Calculated properties

crystal & symmetry & measured & theory & result \\
\hline
rhombohedral LaWN3 & - & band gap = 1.2 eV (powder) & HSE06 with spin-orbit coupling & HSE06 spin splitting at the conduction band minimum 253 meV; HSE06+SOC band gap 1.85 eV; HSE06 share of the spin texture along one axis near the VBM 100 %; VB-edge spin splitting Δ_v from HSE06 0.000 meV; coefficient of the k-linear term in the valence-band-edge spin splitting calculated with HSE06 0.06 eV Å; E_g^dir − E_g (HSE06+SOC) 0.26 eV \\
potassium phosphide KP & P2_12_12_1 & - & HSE06 with spin-orbit coupling & HSE06 spin splitting at the conduction band minimum 0.000 meV; HSE06+SOC band gap 1.82 eV; VB-edge spin splitting Δ_v from HSE06 0.000 meV; coefficient of the k-linear term in the valence-band-edge spin splitting calculated with HSE06 0.03 eV Å; HSE06 linear spin-splitting constant α_CBM 0.01 eV Å; E_g^dir − E_g (HSE06+SOC) 0.00 eV \\
alpha-ZnP2 & - & band gap = 2.22 eV (roughly, an indirect gap, at 4.2 K, by optical absorption, on a single crystal) & HSE06 with spin-orbit coupling & HSE06 spin splitting at the conduction band minimum 0.000 meV; HSE06+SOC band gap 2.12 eV; VB-edge spin splitting Δ_v from HSE06 13 meV; HSE06 linear spin-splitting constant α_CBM 0.02 eV Å; E_g^dir − E_g (HSE06+SOC) 0.13 eV; valence-band-edge valley splitting calculated with HSE06 13 meV \\
Ga5As3Te3 & Pc & - & HSE06 with spin-orbit coupling & HSE06 spin splitting at the conduction band minimum 2 meV; HSE06 linear spin-splitting constant α_CBM 0.339 eV Å; relative weight of the Rashba component in the HSE06 conduction-band-edge spin texture 36 %; HSE06 single-axis weight of the spin polarisation at the bottom of the conduction band 73 %; HSE06 overall share of conduction-band-edge spins along a single axis 73 %; valence-band-edge valley splitting calculated with HSE06 0.000 meV \\